| Formula | Space group | System | Theory | Remark | Result | measured |
|---|---|---|---|---|---|---|
| ordered Cd0.5Zn0.5S | P-4m2 | - | PBEsol+D3(BJ)+SOC | - | effective mass of electrons 0.14 m_0 | - |
| rutile SnO2 | - | - | HSE06@PBE | - | calculated VBM–CBM gap 2.73 eV | band gap = 3.54 eV (rutile, 298 K, direct) |
| ZnTe | - | - | PET-MAD-S 1.6 (machine-learned potential) | - | atomic volume 28.5 Å³ per atom | volume = 28.22 Å³/atom (diffraction) |
| δ-Al3Ni2 | P-3m1 | - | DFT (PBEsol) | - | atomic volume 13.5 Å³ per atom | - |
| omega-phase Ti | - | - | DFT (LDA) | - | wavenumber of the lowest-lying optical phonon at the Brillouin zone centre (negative if imaginary) 136.0 cm^-1 | - |
| 6H-SiC | P63mc | biaxially strained by +2.4% in the (11-20) plane | DFT (PBEsol) | - | E_strained − E_unstrained 19.65 meV per atom; average of the two in-plane principal stresses (tension taken as positive) 12.31 GPa | - |
| Hf2VTiN4 | I4/mmm | - | DFT (PBEsol) | not the ground state | wavenumber of the lowest-lying optical phonon at the Brillouin zone centre (negative if imaginary) 130.8 cm^-1 | - |
| TiRhAl2 | P4/mmm | - | DFT (PBEsol) | - | enthalpy of formation -0.64 eV per atom | - |
| γ''-NbNi3 | I4/mmm | - | PET-OMAD-S (machine-learned potential) | - | atomic volume 11.9 Å³ per atom | volume = 12.14 Å³/atom (diffraction) |
| matlockite-type SrFCl | P4/nmm | - | DFT (PBEsol) | - | C33 77.65 GPa; C44 28.07 GPa; Poisson's ratio (Hill) 0.289; v_L (polycrystal) 4.693 km s⁻¹; transverse sound velocity v_t of the polycrystalline aggregate 2.558 km s⁻¹; θ_D^el 317.2 K | C33 = 76.8 GPa (ultrasonic and Brillouin scattering), C44 = 28.7 GPa (ultrasonic and Brillouin scattering) |
| Mg2Si | Fm-3m | - | PBEsol on HSE06 bands + spin-orbit coupling | - | direction-averaged μ_e at 300 K 527.5 cm²/(V s); average in-plane electron mobility at 300 K (strain plane) 527.5 cm²/(V s); 300 K electron mobility, perpendicular to the plane of strain 527.5 cm²/(V s); directionally averaged hole mobility at 300 K 157.6 cm²/(V s); average hole drift mobility in the plane of strain at 300 K 157.6 cm²/(V s); out-of-plane hole mobility at 300 K (normal to the strain plane) 157.6 cm²/(V s) | electron mobility = 405 cm²/(V s) (300 K), hole mobility = 65 cm²/(V s) (300 K, Hall mobility) |
| Au | - | biaxially strained by +1.5% in the (110) plane | EAM (force field) | - | E_strained − E_unstrained 4.046 meV per atom; average of the two in-plane principal stresses (tension taken as positive) 2.549 GPa | - |
| A7 Sb | - | P = 1.5 GPa | PBEsol+SOC | doubtful | density of states N(E) averaged over approximately E_F ± 0.2 eV 0.098 states/eV per atom | - |
| InVNAs | P3m1 | - | DFT (r2SCAN) | doubtful | density of states N(E) averaged over approximately E_F ± 0.2 eV 0.804 states/eV per atom; average Fermi velocity 3.741 10⁵ m/s | - |
| RhCuAl | F-43m | - | DFT (PBEsol) | - | C44 5.94 GPa; isotropically averaged Drude plasma energy 5.375 eV; mean ρ_0 × λ over crystal directions 10.97 10⁻¹⁶ Ω m²; Poisson's ratio (Hill) 0.479; v_L (polycrystal) 4.714 km s⁻¹; transverse sound velocity v_t of the polycrystalline aggregate 0.947 km s⁻¹ | - |
| CoTe | P63/mmc | - | WC+SOC | - | average Fermi velocity 3.675 10⁵ m/s | - |
| ordered BeTe0.75S0.25 | P-43m | - | DFT (PBEsol) | - | average κ_L at 300 K 36.17 W/(m K); isotropic average of the lattice thermal conductivity tensor at 300 K in the absence of isotopic disorder 43.41 W/(m K) | - |
| MgO | - | biaxially strained by -3.6% in the (111) plane | rigid-ion Morse (force field) | - | atomic volume 9.1 Å³ per atom | unstrained MgO (Fm-3m): volume = 9.35 Å³/atom (300 K, diffraction) |
| hexagonal NiTe | - | - | DFT (PBEsol) | - | atomic volume 17.7 Å³ per atom | volume = 18.15 Å³/atom (diffraction) |
| tr3-CaSi2 | - | ε_[11-20] = +1.2%, uniaxial | DFT (PBEsol) | - | c-axis length 15.64 angstrom; density ρ 2.420 g/cm3; mean nearest-neighbor separation 2.623 angstrom; shortest center-to-vertex distance in the Ca coordination polyhedron 3.058 angstrom; maximum distance from Ca to its first-shell neighbors 3.090 angstrom; average transverse strain -0.277 % | unstrained CaSi2 (3-layer polytype, R-3m): a = 3.825, c = 15.882 Å (powder X-ray diffraction); unstrained CaSi2 (C12, R-3m): density = 2.5 g/cm³ |
| GaAlN2 | P3m1 | +3% biaxial strain in the (0001) plane | PET-OMAD-S (machine-learned potential) | - | E_strained − E_unstrained 25.04 meV per atom; average of the two in-plane principal stresses (tension taken as positive) 11.56 GPa | - |
| BaPbW2O8 | I-4 | - | DFT (PBEsol) | - | v_L (polycrystal) 3.667 km s⁻¹; transverse sound velocity v_t of the polycrystalline aggregate 1.784 km s⁻¹; θ_D^el 238.8 K | - |
| FeAg | P4/mmm | - | DFT (PBE) | - | magnetic moment per atom 1.42 μ_B/atom | - |
| hexagonal WC | P-6m2 | - | DFT (PBE) | - | atomic volume 10.5 Å³ per atom | volume = 10.38 Å³/atom (300 K, diffraction) |
| inverse perovskite Sc3InC | - | - | DFT (PBEsol) | - | enthalpy of formation -0.73 eV per atom | - |
| HfF2 | I4/mmm | - | DFT (PBEsol) | without LO-TO splitting | highest phonon wavenumber at q = 0 (without LO–TO splitting) 473 cm^-1 | - |
| B2 TiRu | Pm-3m | - | PET-MAD-S 1.6 (machine-learned potential) | - | polycrystalline shear modulus in the Voigt-Reuss-Hill approximation 102.9 GPa; E_Hill 256.1 GPa; C11 390.6 GPa; C12 55.44 GPa; C44 73.41 GPa; Poisson's ratio (Hill) 0.245 | - |
| HfNbN | P3m1 | - | DFT (PBE) | - | calculated VBM–CBM gap 0.00 eV | - |
| antifluorite Li2S | - | - | PBE+D2 | - | atomic volume 15.5 Å³ per atom | volume = 15.62 Å³/atom (diffraction) |
| ordered Sc0.25Ga0.25Al0.5N | P-42m | +3.6% biaxial strain parallel to (001), zero out-of-plane strain | DFT (PBEsol) | without LO-TO splitting | highest phonon wavenumber at q = 0 (without LO–TO splitting) 650 cm^-1 | - |
| rock-salt ZrC | Fm-3m | sheared by +2.25% between the [110] and [001] axes | DFT (PBE) | - | density of states N(E) averaged over approximately E_F ± 0.2 eV 0.153 states/eV per atom; average Fermi velocity 5.391 10⁵ m/s; isotropically averaged Drude plasma energy 3.174 eV; mean ρ_0 × λ over crystal directions 31.34 10⁻¹⁶ Ω m²; E_strained − E_unstrained 3.171 meV per atom; shear stress 3.474 GPa | - |
| ZnO | - | biaxially strained by +1.2% in the (0001) plane | DFT (PBEsol) | - | strain component in the direction normal to (0001) -1.224 % | - |